First-principles data

At the PBE0 level, Ba2Sc2O5 (Ima2) shows a calculated least direct gap of 5.03 eV, a calculated band gap with spin-orbit coupling of 5.02 eV, a density of 5.06 g/cm³ and an energy above competing phases of 24 meV/atom.
At the HSE06 hybrid DFT level, Mg2CdSeS2 (P3m1) shows a calculated least direct gap of 2.83 eV and a calculated band gap with spin-orbit coupling of 1.80 eV.
At the HSE06 hybrid DFT level, CaCu2O2 (I4_1/amd) shows a calculated least direct gap of 2.68 eV.
According to HSE06 hybrid DFT, ZrGe2O6 (P-31m) has a calculated least direct gap of 5.53 eV.
According to HSE06 hybrid DFT, boron subarsenide (B6As) has a calculated least direct gap of 3.55 eV. In the lab, B6As (R-3m) shows a smallest direct gap of 3.46 eV (film, room-temperature spectroscopic ellipsometry).
At the HSE06 hybrid DFT level, SrNb6O16 (Cm) shows a calculated least direct gap of 4.48 eV, a density of 5.03 g/cm³ and an energy above competing phases of 15 meV/atom.
According to HSE06 hybrid DFT, Ca2CdN2 (I4/mmm) has a calculated least direct gap of 1.72 eV.
According to HSE06 hybrid DFT, TiPN3 (C2/c) has a calculated least direct gap of 2.10 eV.
At the r2SCAN+rVV10 level, Cu3TaTe4 (P-43m) shows a calculated least direct gap of 1.75 eV.
At the HSE06 hybrid DFT level, CdGaSbS (R3m) shows a calculated least direct gap of 0.86 eV, a calculated band gap with spin-orbit coupling of 0.64 eV, a density of 5.11 g/cm³ and an energy above competing phases of 13 meV/atom.
According to HSE06 hybrid DFT, SrCuScS3 (Cmcm) has a calculated least direct gap of 2.16 eV, a calculated band gap with spin-orbit coupling of 1.92 eV, a density of 4.03 g/cm³ and an energy above competing phases of -38 meV/atom. Experiment gives it a band gap of 2.24 eV (powder, diffuse reflectance).
According to HSE06 hybrid DFT, Sr3GeBr2 (C2/m) has a calculated least direct gap of 0.94 eV, a density of 3.91 g/cm³ and an energy above competing phases of 13 meV/atom.
According to HSE06+D3, (CH3NH3)2CdI4 (Cmce) has a calculated least direct gap of 2.87 eV, a density of 3.19 g/cm³ and an energy above competing phases of 60 meV/atom.
At the HSE06 hybrid DFT level, Ca2BiVO6 (Cmc2_1) shows a calculated least direct gap of 4.21 eV and a calculated band gap with spin-orbit coupling of 4.03 eV.
At the HSE06 hybrid DFT level, SrYScTe4 (Pnma) shows a calculated least direct gap of 1.23 eV and a calculated band gap with spin-orbit coupling of 1.02 eV.
At the HSE06 hybrid DFT level, dimorphite (tetraarsenic trisulfide) shows a calculated least direct gap of 2.76 eV.
According to HSE06 hybrid DFT, Cu2CdSiTe2Se2 (Fmm2) has a calculated least direct gap of 1.16 eV.
At the r2SCAN+U level, Ba4Mo3O10 (I4/mmm) shows a calculated least direct gap of 0.89 eV.
According to HSE06 hybrid DFT, β-TaON (P21/c) has a calculated least direct gap of 3.31 eV. Measurements on it find a smallest direct gap of 2.67 eV (powder, optical).
At the HSE06 hybrid DFT level, K2AgRhCl6 (P-3m1) shows a calculated least direct gap of 2.92 eV and a calculated band gap with spin-orbit coupling of 2.82 eV.
At the HSE06 hybrid DFT level, Ga2AlN3 (Imm2) shows a calculated least direct gap of 3.77 eV, a density of 5.23 g/cm³ and an energy above competing phases of 15 meV/atom. In the lab, Ga2AlN3 (alloy, P63mc) shows a band gap of 4.09 eV (film, photoluminescence peak).
At the HSE06 hybrid DFT level, Cu2Al2Se3S (C2) shows a calculated least direct gap of 2.46 eV, a calculated band gap with spin-orbit coupling of 2.44 eV, a density of 4.43 g/cm³ and an energy above competing phases of 5 meV/atom.
At the HSE06 hybrid DFT level, La2Ti2SiO9 (C2/m) shows a calculated least direct gap of 4.27 eV and a calculated band gap with spin-orbit coupling of 4.25 eV.
At the HSE06 hybrid DFT level, hexagonal HoInO3 (remark: 4f levels left out) shows a calculated least direct gap of 3.79 eV and a calculated band gap with spin-orbit coupling of 3.53 eV.
According to HSE06 hybrid DFT, Gd5Y3O12 (C2) has a calculated least direct gap of 5.35 eV and a calculated band gap with spin-orbit coupling of 5.30 eV.
At the HSE06 hybrid DFT level, AgCd2InSe4 (I-42m) shows a calculated least direct gap of 1.19 eV and a calculated band gap with spin-orbit coupling of 1.11 eV.
According to HSE06 hybrid DFT, MgBe2Te3 (Cmc2_1) has a calculated least direct gap of 3.35 eV, a density of 4.59 g/cm³ and an energy above competing phases of 34 meV/atom.
At the HSE06 hybrid DFT level, lithium magnesium germanate (Pc) shows a calculated least direct gap of 5.90 eV. In experiments on Li2MgGeO4 (orthorhombic Pmn2_1, Pmn21), the band gap is 5.47 eV (powder, 300 K, diffuse reflectance spectroscopy).
According to HSE06 hybrid DFT, CdSnSbP (Cc) has a calculated least direct gap of 0.52 eV.
According to HSE06+D3, Li4SrP2 (R-3m) has a calculated least direct gap of 2.56 eV, a calculated band gap with spin-orbit coupling of 1.55 eV, a density of 2.59 g/cm³ and an energy above competing phases of -8 meV/atom.
According to HSE06 hybrid DFT, AgMg2InS4 (Pmn2_1) has a calculated least direct gap of 2.90 eV, a calculated band gap with spin-orbit coupling of 2.89 eV, a density of 3.49 g/cm³ and an energy above competing phases of 7 meV/atom.
At the HSE06 hybrid DFT level, AuSbSe (Pca2_1) shows a calculated least direct gap of 0.95 eV.